Computed values

optB86b-vdW gives Ca2PtAuN (P4/mmm) a N(E) within ~0.4 eV of E_F of 0.442 states/eV per atom. HSE06 predicts that a neutral chromium antisite on the tellurium site (next to 2 Cr and 1 V) in InCr3VTe8 (R3m) (simulation box of 26 atoms) has a net magnetic moment of the simulation cell (spin only) of 27.99 μB and a maximum local spin moment of 3.991 μB. HSE06 gives ScPd8 (C2/m) a N(E) within ~0.4 eV of E_F of 0.711 states/eV per atom. r2SCAN gives the (001) facet of NbW2Mo8 (C2/m) (11.9 Å thick) an avg. NN distance r_NN of 2.622 Å, a height difference between the highest and lowest nuclei in the film of 10.96 Å and a shortest interatomic contact of 2.508 Å. BEEF-vdW gives a (11-20) slab of Ni2AgIn2 (about 9 Å thick, with gold in place of the outermost silver) (remark: doubtful) a N(E) within ~0.2 eV of E_F of 0.603 states/eV per atom. PET-MAD-S 1.6 (machine-learned potential) gives WTiMo2Se7S (P1) (dopants far apart) (remark: doubtful: it includes the strain energy of another functional's geometry) a defect–defect interaction energy (negative if attractive) of 0.064 eV. rev-vdW-DF2 predicts that a 2D sheet of TiAsS4 (P2/m) (1-layer slab) has an enthalpy of formation of -0.69 eV per atom. r2SCAN predicts that a neutral K vacancy (16-fold site) in K7TaAs4 (Pmn21) (24-atom cell) has an average outward breathing displacement of the defect's nearest neighbours of -0.225 Å and a largest host-atom relaxation distance of 3.439 Å. HSE06 gives AlGa4N3As2 (P1) an average volume per atom of 14.9 Å^3/atom. PBEsol predicts that Ba2MgAg3Sn4 (C222) has a N(E) within ~0.4 eV of E_F of 0.414 states/eV per atom. HSE03 predicts that the (11-20) surface of CsLiTeCl6 (P312) (6.6 Å film) has a calculated lowest direct bandgap of 2.447 eV. LDA gives a 2D sheet of NbTe3 (Cmcm) (1-layer slab) a calculated energy band gap of 0.00 eV. r2SCAN gives Rb2NaHgF6 (I4/m) a N(E) within ~0.2 eV of E_F of 0.788 states/eV per atom. LDA predicts that HfVCo2Si2 (Pmn21) (remark: doubtful: it includes the strain energy of another functional's geometry) has an enthalpy of formation of -0.77 eV per atom. PBEsol predicts that Fe3Pd3PtNi2 (Cm) has an average volume per atom of 12.8 Å^3/atom. HISS predicts that the (100) surface of CaTiN2 (Pmmn) (7.2 Å film) has a calculated lowest direct bandgap of 3.481 eV. HSEsol predicts that a 2D sheet of Nb2W2O11 (R-3m) (2L) has a CBM depth below vacuum of 6.40 eV. PBEsol predicts that HgMg2SeSTe (Cm) (remark: doubtful: the gap is so narrow that the bands may be inverted) has a CBM effective mass of 0.07 m_0. PBEsol+SOC predicts that HfTiNbMn3 (I4/mmm) has a net magnetization of 0.22 Bohr magnetons per atom. MACE-MPA-0 (machine-learned potential) gives a neutral missing palladium atom (site 3 of 3) in Pd5CuSn2 (Pbam) (32-atom supercell, referenced to the pure elements) a defect formation enthalpy ΔH_f of 1.26 eV. optB86b-vdW predicts that tungsten replacing niobium (6-fold site) in Nb2V2C3 (R3m) (1/8 substitution) (remark: doubtful: it includes the strain energy of another functional's geometry) has a substitutional energy of 1.01 eV. vdW-DF3-opt2 predicts that ZrNbMoIr (F-43m) has a ν_VRH of 0.310. MACE-MPA-0 (machine-learned potential) predicts that YbB12 (Fm-3m) has an average volume per atom of 8.0 Å^3/atom. Experimentally, it has a volume of 7.98 Å³/atom (120 K, diffraction). PBEsol predicts that a (10-10) slab of Ti2Rh3Cu (~7 Å thick ({211} of the parent cubic lattice)) has a N(E) within ~0.2 eV of E_F of 0.786 states/eV per atom. LDA gives Sr5SnSe6 (C2/m) (remark: doubtful: it includes the strain energy of another functional's geometry) an enthalpy of formation of -1.93 eV per atom. r²SCAN+rVV10 predicts that the (100) surface of TaB2 (I41/amd) (9.5 Å film) has a N(E) within ~0.2 eV of E_F of 0.217 states/eV per atom. r2SCAN gives the (110) facet of Pd5Ag3 (Fmmm) (4.5 Å thick) an avg. NN distance r_NN of 2.734 Å, a height difference between the highest and lowest nuclei in the film of 2.611 Å and a shortest interatomic contact of 2.693 Å. HSE06 gives CdZn3Te4 (P1) a calculated largest eigenvalue gap in the neighborhood of the Fermi level of 1.900 eV and a calculated highest occupied to lowest unoccupied eigenvalue gap of 1.900 eV. HSE06 gives a neutral In-on-Ga antisite (site 1 of 2) in InGa2AlP4 (I-4) (40-atom cell) a calculated largest eigenvalue gap in the neighborhood of the Fermi level of 2.322 eV and a calculated highest occupied to lowest unoccupied eigenvalue gap of 2.322 eV. HSE06 gives the (10-10) facet of CaTaN2 (R-3m) (4.5 Å thick) a N(E) within ~0.2 eV of E_F of 0.237 states/eV per atom. r2SCAN gives the (110) facet of RbTlO (C2/m) (10.6 Å thick) a surface energy σ of 0.29 J m⁻². r²SCAN+rVV10 gives Fe substituting for Cu in PtCu3 (Pm-3m) (1 in 24) a substitutional energy of -0.04 eV.